{"compound": "Ba2BiSbO6", "space_group": "Fm-3m", "system": "+1.2% biaxial strain in the (001) plane", "method": "HSE06@PBE", "calculated smallest direct gap [eV]": 3.949}
{"compound": "Ba2CuTe3", "space_group": "P-6", "method": "PBEsol+D3+SOC", "density of states within about 0.2 eV of the Fermi level [states/eV per atom]": 0.836}
{"compound": "zinc-blende ZnSe", "space_group": "F-43m", "method": "PBEsol", "volume [Å³/atom]": 23, "expt.": "volume = 22.55 Å³/atom (diffraction)"}
{"compound": "KO4Cl", "space_group": "F-43m", "system": "at 4.5 GPa", "method": "PET-OMat-S (machine-learned potential)", "volume [Å³/atom]": 16, "expt.": "KO4Cl (F-43m) at ambient pressure: volume = 17.37 Å³/atom (diffraction)"}
{"compound": "In1 Li1 N4 Ta2", "space_group": "No. 119", "method": "PBEsol", "density of states within about 0.2 eV of the Fermi level [states/eV per atom]": 0.283}
{"compound": "CuBiSe2", "space_group": "R3m", "method": "AM05", "density of states within about 0.2 eV of the Fermi level [states/eV per atom]": 0.311, "mean Fermi velocity [10⁵ m/s]": 3.281}
{"compound": "tetragonal Sr3Ru2O7", "method": "LAK", "remark": "doubtful: it includes the strain energy of another functional's geometry", "energy of formation [eV/atom]": -2.3}
{"compound": "Sn", "space_group": "P63/mmc", "method": "PET-OMat-S (machine-learned potential)", "volume [Å³/atom]": 37, "expt.": "Sn (I41/amd): volume = 27.05 Å³/atom (diffraction)"}
{"compound": "tetragonal Ruddlesden–Popper La4Ni3O10", "method": "PBEsol", "density of states within about 0.4 eV of the Fermi level [states/eV per atom]": 0.235, "spin polarisation near the Fermi level [%]": -4.69}
{"compound": "1T-Li2MnO2", "system": "+0.5% strain applied along the [0001] axis", "method": "PBEsol", "mean transverse strain [%]": -0.124}
{"compound": "IrCoAgAl", "space_group": "F-43m", "method": "WC", "net moment [μB/atom]": 0.3}
{"compound": "Fe1 Ru1", "space_group": "No. 65", "method": "WC", "density of states within about 0.2 eV of the Fermi level [states/eV per atom]": 1.357, "mean Fermi velocity [10⁵ m/s]": 3.569, "spin polarisation near the Fermi level [%]": 3.33, "largest spin moment on one atom [μB]": 2.642}
{"compound": "Au1 Bi2 Pd1 Sn6", "space_group": "No. 3", "method": "LDA", "remark": "doubtful", "density of states within about 0.2 eV of the Fermi level [states/eV per atom]": 0.388}
{"compound": "hunchunite (Au2Pb)", "method": "r2SCAN", "remark": "without LO-TO splitting", "top optical phonon [cm-1]": 174}
{"compound": "Nb2TiCrN4", "space_group": "P2/m", "method": "PET-OMat-S (machine-learned potential)", "energy of formation [eV/atom]": -1.0}
{"compound": "Ni1 Si4 Ti3", "space_group": "No. 6", "system": "(100) in-plane biaxial strain of -4.5%, no out-of-plane cell relaxation", "method": "PBEsol", "density of states within about 0.2 eV of the Fermi level [states/eV per atom]": 0.424, "energy relative to the unstrained cell [meV/atom]": 67.61, "mean in-plane stress, positive in tension [GPa]": -19.02}
{"compound": "SnO2", "system": "sheet", "method": "HSE06@PBE", "calculated band gap [eV]": 4.4}
{"compound": "CdZnO2", "space_group": "P3m1", "system": "+4.5% biaxial strain in the (0001) plane", "method": "PET-MAD-S 1.6 (machine-learned potential)", "energy relative to the unstrained cell [meV/atom]": 21.94, "mean in-plane stress, positive in tension [GPa]": 5.287}
{"compound": "Mo3 N4 Ti1", "space_group": "No. 10", "system": "+0.8% equibiaxial strain in (001)", "method": "r2SCAN", "density of states within about 0.2 eV of the Fermi level [states/eV per atom]": 0.430, "energy relative to the unstrained cell [meV/atom]": 2.380, "mean in-plane stress, positive in tension [GPa]": 5.072}
{"compound": "Mn1 Ni4 Pd2 Pt1", "space_group": "No. 99", "method": "PET-OMat-S (machine-learned potential)", "bulk modulus [GPa]": 165}
{"compound": "C1 Cd1 Se1 Zr1", "space_group": "No. 156", "system": "-2% strain applied along the [0001] axis", "method": "PBE", "mean transverse strain [%]": 0.358}
{"compound": "O4 Si1 Ti1", "space_group": "No. 65", "system": "(010) in-plane biaxial strain of -2.25%, no out-of-plane cell relaxation", "method": "PBEsol", "remark": "doubtful", "mean electronic relative permittivity": 5.679}
{"compound": "O1 Sb2 Se2", "space_group": "No. 129", "system": "-1% strain applied along the [100] axis", "method": "B3LYP", "remark": "doubtful: the step to a band edge, which was taken from another method's bands, may not hold here", "calculated smallest direct gap [eV]": 0.614}
{"compound": "Hf1 O6 Pb2 Ti1", "space_group": "No. 99", "system": "+1.6% equibiaxial strain in (110)", "method": "MACE-MPA-0 (machine-learned potential)", "energy relative to the unstrained cell [meV/atom]": 3.697, "mean in-plane stress, positive in tension [GPa]": 2.516}